Computed values

| compound | space group | system | method | result | experiment |
|---|---|---|---|---|---|
| Li3CoAs2O8 | P21/c | - | PBE+U | cell parameter a 4.904 Å; b-axis length 9.512 Å; lattice parameter c 7.956 Å; cell angle beta (conventional cell) 123.2 degrees | - |
| ZrMoMn2Ru4 | R-3m | (0001) plane strained biaxially by +1.5%, remaining dimensions unchanged | LDA | magnetization M 0.99 μB/atom | - |
| InBSb2 | R3m | at 4.5 GPa | optB88-vdW | density of states N(E) averaged over approximately EF ± 0.2 eV 0.228 states/eV per atom; mean magnitude of the group velocity on the Fermi surface 4.767 10⁵ m/s | - |
| Mg2PBr | R3m | - | GLLB-SC | calculated Eg 2.08 eV | - |
| MgV2F8 | I4/mmm | - | PBE+U | magnetization M 0.36 μB/atom | - |
| FePdNi6 | P4/mmm | biaxially strained by +4.5% in the (001) plane | PBEsol | atomic volume 11.4 Å³/atom | - |
| ordered CdS0.5Se0.5 | P-4m2 | - | SevenNet-0 (machine-learned potential) | atomic volume 28.1 Å³/atom | - |
| hcp aluminium | P63/mmc | initial structure: hcp | PBE+D3(BJ)-ATM | calculated Eg 0.00 eV | Al (phase not stated): band gap = 0 eV (a metal, no gap) |
| FeNi7 | C2/m | - | EAM (force field) | bulk elastic modulus 170 GPa | - |
| GaS (gallium monosulfide) | R3m | - | PBE+D3(BJ) | mass per unit volume 3.951 g cm⁻³; average nearest-neighbour interatomic distance 2.341 Å; cell parameter a 3.588 Å; lattice parameter c 23.02 Å; average nearest-neighbor distance at the 3-coordinate S site 2.341 Å | a = 3.601, c = 23.38 Å (3-layer polytype, powder, X-ray diffraction); GaS (hexagonal (lamellar), P63/mmc): density = 3.86 g/cm³ |
| InSc3N4 | P-6m2 | +1.5% shear strain between [11-20] and [0001] | HSE06+D3(BJ)-ATM | calculated Eg 2.18 eV | - |
| ordered In0.5Al0.5N | R3m | - | PET-OMAD-S (machine-learned potential) | bulk elastic modulus 159 GPa | - |
| WS2 (tungsten(IV) sulfide) | P63/mmc | [11-20] axis strained by +3%, remaining dimensions unchanged | PBE+D3(BJ) | average nearest-neighbour interatomic distance 2.405 Å; shortest bond length from S to its first coordination sphere 2.405 Å; distance from sulfur to the furthest atom in its first coordination sphere 2.425 Å | - |
| KLaRu2O6 | Amm2 | biaxially strained by +4.5% in the (001) plane | PBEsol | energy relative to the unstrained structure 50.07 meV atom⁻¹; mean in-plane stress (negative in compression) 14.36 GPa | - |
| In2Ga3ScN6 | P3m1 | - | PET-OMAD-S (machine-learned potential) | C44 54.79 GPa; isotropic Poisson ratio (VRH) 0.312; longitudinal sound speed in the polycrystalline material 6.348 km/s; polycrystalline transverse sound velocity 3.318 km/s; Debye temperature derived from elastic moduli 467.4 K | - |
| CaPbSe2 | R-3m | - | LDA | bulk elastic modulus 58 GPa | - |